DFT results

Task: estimate the HSE06+D3(BJ) result for SeV₂ in P4/nmm.
Answer: mean density of states in a window of roughly ±0.4 eV centred on E_F 0.481 states/eV per atom

Task: estimate the PBE0 result for AgGa₂LiSe₃Te in P1.
Answer: calculated band gap 2.80 eV

Q: What does PET-MAD-S 1.6+D3(BJ) (machine-learned potential) give for Po₃Se₈Te in P2/m?
A: The atomic volume is 29.0 A^3/atom.

Task: estimate the PBEsol result for AsMgNaO₄ in I4̄ (at 20 gigapascals).
Answer: static dielectric constant κ 5.5

Task: estimate the mBEEF result for ordered Cs₀.₅K₀.₅MgAs in P4mm.
Answer: atomic volume 29.9 A^3/atom

Q: What does SCAN give for CaGaLaSi in Amm2?
A: The calculated band gap is 0.00 eV.

Task: estimate the HSE06 result for F₆SbTl in R3̄.
Answer: bulk modulus B_0 10 GPa

Q: What does LAK give for Al₃Co₂Ru in P4/mmm?
A: The atomic volume is 12.3 A^3/atom.

Task: estimate the LDA result for ordered Hg₀.₂Zn₀.₈S in I4̄ (+1.6% (001) biaxial strain).
Answer: calculated direct gap E_g,dir 1.138 eV

Experiment gives BaS3 (P-421m) an optical gap of 2.6 eV (give or take 0.1, at room temperature, from a Tauc plot of transmittance, on a polycrystalline film).
Q: What does TASK give for BaS3 in P-421m?
A: The calculated direct gap E_g,dir is 2.187 eV.

Q: What does v2-sregTM give for AgAu₂Cu₂ in C2/c (+1.5% (001) biaxial strain)?
A: The mean density of states in a window of roughly ±0.2 eV centred on E_F is 0.286 states/eV per atom.

Task: estimate the HSE06 result for Ag₂Ga₂Sr in I4/mmm.
Answer: mean density of states in a window of roughly ±0.2 eV centred on E_F 0.318 states/eV per atom

Task: estimate the EAM (force field) result for Co2Fe in C2/c (+2.4% uniaxial strain along [010]) (remark: without LO-TO splitting).
Answer: highest phonon wavenumber at q = 0 (without LO–TO splitting) 308 1/cm

Task: estimate the r2SCAN+rVV10 result for ordered Hf₀.₅Zr₀.₅Se₁.₅Te₀.₅ in P3m1.
Answer: mass per unit volume 6.559 g/cm^3, average nearest-neighbor distance 2.715 Å, lattice constant a 3.821 Å, c lattice constant 12.70 Å and mean distance d_avg of the 6 nearest atoms from the Zr site 2.700 Å

Q: What does PBEsol give for ordered Hf₀.₅Ti₀.₅IrCuGa in P4̄m2?
A: The mean density of states in a window of roughly ±0.2 eV centred on E_F is 0.677 states/eV per atom, the VRH shear modulus G is 31.72 GPa, the modulus of elasticity (Hill average) is 90.18 GPa, the elastic stiffness c11 is 262.0 GPa, the elastic stiffness c12 is 122.8 GPa and the elastic stiffness c13 is 188.7 GPa.

Q: What does r2SCAN give for C₄NbW₃ in P6̄m2?
A: The mean density of states in a window of roughly ±0.2 eV centred on E_F is 0.295 states/eV per atom.

Task: estimate the PET-OMat-S (machine-learned potential) result for HfTiMn4 in F-43m.
Answer: lowest zone-centre optic mode frequency (negative when imaginary) 141.8 1/cm

Q: What does PBEsol on HSE06 bands+SOC give for BMg₃N₃ in P4/mmm (-1% (001) biaxial strain)?
A: The orientation-averaged electron mobility at 300 K is 185.2 cm2/V·s, the mean mobility of electrons parallel to the strained plane at T = 300 K is 223.7 cm2/V·s and the electron mobility perpendicular to the strained plane at 300 K is 108.1 cm2/V·s.

Q: What does PBEsol give for cubic Cu₃N (under uniaxial strain of +1.5% in the [111] direction)?
A: The lowest zone-centre optic mode frequency (negative when imaginary) is 82.98 1/cm.

Q: What does r2SCAN+SOC give for AlGeNi in F4̄3m (under uniaxial strain of +1.6% in the [110] direction)?
A: The mean density of states in a window of roughly ±0.2 eV centred on E_F is 0.332 states/eV per atom, the avg. Fermi velocity v_F is 9.045 10⁵ m/s, the strain energy is 1.823 meV/atom and the uniaxial stress (tension positive) is 2.646 GPa.

Q: What does MACE-MPA-0 (machine-learned potential) give for Pb2TeSe6 in C2/m?
A: The atomic volume is 29.0 A^3/atom.

Task: estimate the r2SCAN+rVV10 result for MnZn3Te4 in P-42m (remark: doubtful: it includes the strain energy of another functional's geometry).
Answer: formation energy -0.52 eV per atom

Q: What does TASK give for ordered Sc₀.₆In₀.₂Ga₀.₂N in Imm2 (remark: doubtful)?
A: The electron effective mass is 0.84 m₀.

Q: What does PBEsol give for As₄Ba₂In₂Sr in C2/m?
A: The VRH shear modulus G is 20.53 GPa, the modulus of elasticity (Hill average) is 52.70 GPa, the Poisson's ratio from the Hill-averaged bulk and shear moduli is 0.284, the polycrystalline longitudinal sound velocity is 3.469 km s⁻¹, the isotropic aggregate V_S is 1.907 km s⁻¹ and the θ_D from the mean sound velocity is 205.6 K.